Simulation summary

Q: What does SevenNet-0 (machine-learned potential) give for Ba2ZrNbO6 (P4/mmm)?
A: The elastic tensor component C44 is 62.65 GPa.

Task: estimate the DFT-PBE result for TiN (Fm-3m) (on the lattice of HfN).
Answer: elastic tensor component C44 130.3 GPa, isotropic Poisson ratio (VRH) 0.160, longitudinal sound velocity vl (polycrystalline) 7.411 km/s, polycrystalline transverse sound velocity 4.715 km/s and θD^el 682.6 K
In experiments on unstrained TiN (B1, Fm-3m), the Debye temperature is 636 K (calorimetric, computed per mole of metal atoms, not per mole of all atoms, low-temperature specific heat). In experiments on unstrained TiN (Fm-3m), the Poisson's ratio is 0.25, the longitudinal speed of sound is 9.4 km/s (Brillouin scattering) and the transverse speed of sound is 5.72 km/s (Brillouin scattering). In experiments on unstrained TiN (cubic, Fm-3m), the C44 is 163 GPa.

Task: estimate the PET-OMat-S (machine-learned potential) result for carbon (C) (R-3).
Answer: elastic tensor component C44 451.6 GPa, isotropic Poisson ratio (VRH) 0.037, hardness (Vickers, empirical estimate) 71.21 GPa, longitudinal sound velocity vl (polycrystalline) 16.70 km/s, polycrystalline transverse sound velocity 11.58 km/s and θD^el 2102 K
In experiments on C (diamond, Fd-3m), the Poisson's ratio is 0.07 (298 K), the Vickers hardness is 7000 kgf/mm², the longitudinal speed of sound is 18.1 km/s (298 K), the transverse speed of sound is 12.3 km/s (derived from measured elastic constants) and the Debye temperature is 1860 K (approximate).

Q: What does MACE-MPA-0 (machine-learned potential) give for zinc metastannate (ZnSnO3) (R32)?
A: The elastic tensor component C44 is 46.32 GPa, the isotropic Poisson ratio (VRH) is 0.357, the longitudinal sound velocity vl (polycrystalline) is 5.860 km/s, the polycrystalline transverse sound velocity is 2.766 km/s and the θD^el is 406.6 K.

Q: What does DFT-PBE give for molybdenum (Mo) (Im-3m)?
A: The elastic tensor component C44 is 99.57 GPa, the isotropic Poisson ratio (VRH) is 0.304, the longitudinal sound velocity vl (polycrystalline) is 6.425 km/s, the polycrystalline transverse sound velocity is 3.410 km/s and the θD^el is 452.2 K.
Experimentally, Mo (Im-3m) has a C44 of 110 GPa (single crystal, 293 K, ultrasonic), a Poisson's ratio of 0.3, a longitudinal speed of sound of 6250 m/s (298 K), a transverse speed of sound of 3350 m/s (298 K) and a Debye temperature of 459 K (b.c.c., 0 K).

Q: What does WC give for gold (Au) (Fm-3m)?
A: The elastic tensor component C44 is 34.55 GPa, the isotropic Poisson ratio (VRH) is 0.435, the longitudinal sound velocity vl (polycrystalline) is 3.271 km/s, the polycrystalline transverse sound velocity is 1.105 km/s and the θD^el is 145.2 K.
Measurements on it find a C44 of 41.5 GPa (single crystal), a Poisson's ratio of 0.42, a longitudinal speed of sound of 3.355 km/s (cubic, 0 K), a transverse speed of sound of 1.2 km/s (polycrystal, 295 K) and a Debye temperature of 162.3 K (compiled low-temperature limit).

Q: What does SevenNet-l3i5 (machine-learned potential) give for TiSi4C5 (R3m)?
A: The elastic tensor component C44 is 27.08 GPa, the isotropic Poisson ratio (VRH) is 0.335, the longitudinal sound velocity vl (polycrystalline) is 8.880 km/s, the polycrystalline transverse sound velocity is 4.420 km/s and the θD^el is 663.7 K.

Q: What does DFT (LDA) give for tantalum metal (Ta) (Im-3m)?
A: The elastic tensor component C44 is 80.20 GPa, the isotropic Poisson ratio (VRH) is 0.347, the longitudinal sound velocity vl (polycrystalline) is 4.315 km/s, the polycrystalline transverse sound velocity is 2.087 km/s and the θD^el is 270.0 K.
When Ta (Im-3m) is measured, the C44 is 83 GPa (single crystal), the Poisson's ratio is 0.342 (fiber), the longitudinal speed of sound is 4.1 km/s (polycrystal, 293 K), the transverse speed of sound is 2 km/s (293 K) and the Debye temperature is 246 K.

Q: What does DFT-PBE give for body-centered cubic lithium metal?
A: The elastic tensor component C44 is 11.55 GPa and the isotropic Poisson ratio (VRH) is 0.359.
Experiment gives Li (Im-3m) a C44 of 9.6 GPa (single crystal) and a Poisson's ratio of 0.3734 (298 K, quasi-isotropic).

Q: What does MACE-MPA-0 (machine-learned potential) give for InGa4AlAs6 (P3m1)?
A: The elastic tensor component C44 is 23.29 GPa.

Q: What does SevenNet-l3i5 (machine-learned potential) give for ScCu2AlO4 (P-3m1)?
A: The elastic tensor component C44 is 25.36 GPa, the isotropic Poisson ratio (VRH) is 0.346, the longitudinal sound velocity vl (polycrystalline) is 6.769 km/s, the polycrystalline transverse sound velocity is 3.284 km/s and the θD^el is 485.0 K.

Q: What does DFT-PBE give for Ge3Sn (P-6m2)?
A: The elastic tensor component C44 is 29.80 GPa.

Task: estimate the DFT (LDA) result for TaNiSi (F-43m).
Answer: elastic tensor component C44 88.53 GPa, isotropic Poisson ratio (VRH) 0.327, longitudinal sound velocity vl (polycrystalline) 5.706 km/s, polycrystalline transverse sound velocity 2.895 km/s and θD^el 397.2 K

Task: estimate the PET-OMAD-S+D3(BJ) (machine-learned potential) result for Sb3InS3Se3 (R3m).
Answer: elastic tensor component C44 25.98 GPa and isotropic Poisson ratio (VRH) 0.303

Task: estimate the PET-OMat-S+D3(BJ) (machine-learned potential) result for ZrSn3S8 (R-3m).
Answer: elastic tensor component C44 19.79 GPa, isotropic Poisson ratio (VRH) 0.257, longitudinal sound velocity vl (polycrystalline) 4.181 km/s, polycrystalline transverse sound velocity 2.391 km/s and θD^el 278.1 K

Q: What does DFT-PBEsol give for chalcopyrite cadmium tin phosphide (I-42d) (in the CdSnAs2 lattice) (remark: doubtful)?
A: The elastic tensor component C44 is 34.77 GPa, the isotropic Poisson ratio (VRH) is 0.202, the longitudinal sound velocity vl (polycrystalline) is 4.125 km/s, the polycrystalline transverse sound velocity is 2.522 km/s and the θD^el is 273.0 K.
Experiment gives unstrained CdSnP2 (chalcopyrite, I-42d) a Debye temperature of 264 K.

Task: estimate the MEAM (force field) result for MnFe5Ni6 (P4/mmm).
Answer: elastic tensor component C44 78.57 GPa

Q: What does SevenNet-0 (machine-learned potential) give for ordered Ga0.4Al0.6As (R3m)?
A: The elastic tensor component C44 is 27.72 GPa, the isotropic Poisson ratio (VRH) is 0.292, the hardness (Vickers, empirical estimate) is 4.688 GPa, the longitudinal sound velocity vl (polycrystalline) is 5.026 km/s, the polycrystalline transverse sound velocity is 2.724 km/s and the θD^el is 315.4 K.

Task: estimate the PET-OMAD-S (machine-learned potential) result for CdZn2Te3 (P3m1).
Answer: elastic tensor component C44 17.05 GPa, isotropic Poisson ratio (VRH) 0.311, longitudinal sound velocity vl (polycrystalline) 3.509 km/s, polycrystalline transverse sound velocity 1.839 km/s and θD^el 197.0 K

Q: What does GFN1-xTB (tight binding) give for ScGa3O6 (R3)?
A: The elastic tensor component C44 is 34.32 GPa, the isotropic Poisson ratio (VRH) is 0.344, the longitudinal sound velocity vl (polycrystalline) is 5.675 km/s, the polycrystalline transverse sound velocity is 2.768 km/s and the θD^el is 428.6 K.

Q: What does optB86b-vdW give for fcc palladium?
A: The elastic tensor component C44 is 72.24 GPa.
When it is measured, the C44 is 71.37 GPa (single crystal, 293 K, ultrasonic).

Task: estimate the PET-OMat-S (machine-learned potential) result for Mn5Sn3 (P63/mcm).
Answer: elastic tensor component C44 22.80 GPa, isotropic Poisson ratio (VRH) 0.290, longitudinal sound velocity vl (polycrystalline) 3.636 km/s, polycrystalline transverse sound velocity 1.978 km/s and θD^el 254.6 K

Q: What does DFT-PBE give for ZrCd3 (Pm-3m)?
A: The elastic tensor component C44 is 51.03 GPa, the isotropic Poisson ratio (VRH) is 0.319, the longitudinal sound velocity vl (polycrystalline) is 3.807 km/s, the polycrystalline transverse sound velocity is 1.961 km/s and the θD^el is 234.7 K.

Task: estimate the SevenNet-l3i5 (machine-learned potential) result for SnZrSi2O8 (I-4m2).
Answer: elastic tensor component C44 80.82 GPa, isotropic Poisson ratio (VRH) 0.308, longitudinal sound velocity vl (polycrystalline) 7.953 km/s, polycrystalline transverse sound velocity 4.191 km/s and θD^el 623.9 K

Task: estimate the MACE-MPA-0 (machine-learned potential) result for Nb4ZnPbC2 (P-6m2).
Answer: elastic tensor component C44 50.82 GPa

Task: estimate the WC result for CsLiClBr (R3m).
Answer: elastic tensor component C44 12.69 GPa

Task: estimate the SevenNet-l3i5 (machine-learned potential) result for CoPdGe2Si2 (R-3m).
Answer: elastic tensor component C44 15.44 GPa

Q: What does MEAM (force field) give for Mg (R-3m)?
A: The elastic tensor component C44 is 16.75 GPa, the isotropic Poisson ratio (VRH) is 0.283, the longitudinal sound velocity vl (polycrystalline) is 5.965 km/s, the polycrystalline transverse sound velocity is 3.281 km/s and the θD^el is 381.9 K.
As measured, Mg (P63/mmc) has a Poisson's ratio of 0.291, a longitudinal speed of sound of 5.78 km/s (polycrystal, 293 K) and a transverse speed of sound of 3.1 km/s (293 K). As measured, Mg (phase not stated) has a Debye temperature of 403 K (calorimetric, from low-temperature heat capacity fit).

Task: estimate the PET-OMat-S (machine-learned potential) result for Y3AlIn2N6 (P31m).
Answer: elastic tensor component C44 51.64 GPa, isotropic Poisson ratio (VRH) 0.331, longitudinal sound velocity vl (polycrystalline) 5.845 km/s, polycrystalline transverse sound velocity 2.941 km/s and θD^el 388.5 K

Task: estimate the MACE-MPA-0 (machine-learned potential) result for InGaNSb (R3m).
Answer: elastic tensor component C44 23.08 GPa

Q: What does MACE-MPA-0 (machine-learned potential) give for Pb3SSe2 (P-3m1)?
A: The elastic tensor component C44 is 32.62 GPa, the isotropic Poisson ratio (VRH) is 0.287, the longitudinal sound velocity vl (polycrystalline) is 3.127 km/s, the polycrystalline transverse sound velocity is 1.708 km/s and the θD^el is 184.1 K.

Task: estimate the PET-OMat-S (machine-learned potential) result for Mn2SeTe (P3m1) (remark: not the ground state).
Answer: elastic tensor component C44 10.72 GPa, isotropic Poisson ratio (VRH) 0.353, longitudinal sound velocity vl (polycrystalline) 3.344 km/s, polycrystalline transverse sound velocity 1.593 km/s and θD^el 173.7 K